Simulation summary

formula; symmetry; case; theory; remark; result; lab value
monoclinic Ti₅Al₁₅La₃O₃₇; Cc; -; HISS; -; calculated band gap 3.94 eV; -
TaCr5; Cmmm; -; SevenNet-l3i5 (machine-learned potential); -; bulk modulus 197 GPa; -
Ag4In2Sn; R-3m; -; DFT (r2SCAN); -; density of states within about 0.2 eV of the Fermi level 0.324 states/eV per atom; -
Ag2CrSe2F; Pmmn; spins ferromagnetic; DFT (PBEsol); -; volume 17.6 Å³ per atom; -
MgY3Rh3Zn2; Amm2; -; DFT (r2SCAN); -; energy of formation -0.73 eV per atom; -
orthorhombic Co₅RuMo₂; Amm2; -; DFT (r2SCAN); doubtful: a missing or small moment may come from starting with too little spin, or none; density of states within about 0.2 eV of the Fermi level 0.884 states/eV per atom; -
NaBiSTe; R3m; -; WC; -; mean electron mass 0.16 electron masses; -
orthorhombic CuCaO₂; Cmmm; at 8 GPa; DFT (r2SCAN); -; density of states within about 0.2 eV of the Fermi level 0.265 states/eV per atom; -
rhombohedral SnCdO₃; R3̄c; +1% biaxial strain in the (0001) plane; DFT (r2SCAN); -; "median energy of the optical transitions 8.400 eV; energy relative to the unstrained cell 2.661 meV/atom; mean in-plane stress, positive in tension 3.642 GPa"; -
triclinic C₂H₂BClF₃N; P1̄; at 0.5 GPa; r²SCAN+D3(BJ); doubtful; hole mass (harmonic mean over directions) 4.495 m_e; -
hexagonal SnGa₅Ba₅; P6̄m2; +3.6% biaxial strain in the (0001) plane; hybrid DFT (HSE06); -; "density of states within about 0.4 eV of the Fermi level 0.320 states/eV per atom; mean in-plane stress, positive in tension 0.758 GPa"; -
tetragonal Cu₂Ba₂STeF₂; P4mm; -; PET-MAD-S 1.6 (machine-learned potential); -; volume 21.0 Å³ per atom; -
Cs2MnBr4; I4/mmm; -; hybrid DFT (HSE06); not the ground state; "hole mass (harmonic mean over directions) 0.552 m_e; shear modulus (Hill average) 6.95 GPa; Young's modulus (Hill average) 18.10 GPa; elastic constant C11 28.77 GPa; elastic constant C12 7.73 GPa; elastic constant C13 9.15 GPa"; -
monoclinic OsS₂Br₁₂; C2/m; -; hybrid DFT (HSE06); -; calculated band gap 1.24 eV; -
trigonal VMo₂Se₂Te₄; P3m1; +1% biaxial strain in the (0001) plane; r²SCAN+rVV10; -; strain normal to the (0001) plane -0.657 %; -
tetragonal Al₂Co; I4/mmm; -; DFT (r2SCAN); -; volume 12.5 Å³ per atom; -
rhombohedral Mg₇S₅Se₂; R3̄m; -0.8% biaxial strain in the (0001) plane; MACE-MPA-0 (machine-learned potential); -; "energy relative to the unstrained cell 1.171 meV/atom; mean in-plane stress, positive in tension -1.281 GPa"; -
CaFeSb2; P4/nmm; -; PET-OMat-S (machine-learned potential); -; volume 23.7 Å³ per atom; -
cubic RuLa₃Mg; Pm3̄m; +1% biaxial strain in the (001) plane, other dimensions held; AM05; -; "density of states within about 0.2 eV of the Fermi level 0.930 states/eV per atom; energy relative to the unstrained cell 2.436 meV/atom; mean in-plane stress, positive in tension 1.057 GPa"; -
Sc6CuTeSe; P-62m; -; DFT (PBEsol); -; volume 20.2 Å³ per atom; -
triclinic C₃₀H₃₂N₂O₂; P1̄; at 4 GPa; HSE06+D3(BJ); doubtful: the cell isn't fully relaxed; calculated smallest direct gap 1.479 eV; -
tetragonal Ni₈N; P4₂/mnm; -; DFT (r2SCAN); -; "density of states within about 0.4 eV of the Fermi level 0.990 states/eV per atom; spin polarisation near the Fermi level -50.11 %; largest spin moment on one atom 0.779 μB"; -
rhombohedral InCd₂SbO₆; R3; +0.75% uniaxial strain along [0001]; DFT (r2SCAN); -; "hole mass (harmonic mean over directions) 2.318 m_e; energy relative to the unstrained cell 0.244 meV/atom; uniaxial stress, positive in tension 1.057 GPa"; -
monoclinic C₄H₉N₇; P2₁/m; at 2 GPa; HSEsol; -; mean electron mass 1.65 electron masses; -
rhombohedral Ga₃Zn₃Hf; R3̄m; -0.5% biaxial strain in the (0001) plane; PET-MAD-S 1.6 (machine-learned potential); -; volume 17.7 Å³ per atom; -
chalcopyrite CdSiAs₂; I4̄2d; -1% uniaxial strain along [001]; hybrid DFT (HSE06); -; mean transverse strain 0.353 %; -
orthorhombic Mo₃W₂Ta₃; Pmmm; -; MACE-MPA-0 (machine-learned potential); -; energy of formation -0.12 eV per atom; -
tetragonal Zn₂RhY₃; P4/mmm; -; hybrid DFT (HSE06); -; calculated band gap 0.00 eV; -
CrOCl; -; sheet, +0.5% uniaxial strain in its plane, at right angles to a shortest lattice vector; DFT (r2SCAN); -; transverse strain in the plane -0.085 %; -
orthorhombic Fe₅Co; Amm2; +2.4% uniaxial strain along [100]; hybrid DFT (HSE06); -; "density of states within about 0.2 eV of the Fermi level 0.418 states/eV per atom; spin polarisation near the Fermi level -51.39 %; largest spin moment on one atom 2.948 μB"; -
monoclinic PbF₄; C2/c; -; rev-vdW-DF2; doubtful: two programs disagree under rev-vdW-DF2; volume 12.6 Å³ per atom; PbF4 (I4/mmm): volume 14.48 Å³/atom (diffraction)
orthorhombic Sn₄Cu₂NbZr; Cmm2; P4mm order; BEEF-vdW; -; density of states within about 0.4 eV of the Fermi level 0.348 states/eV per atom; -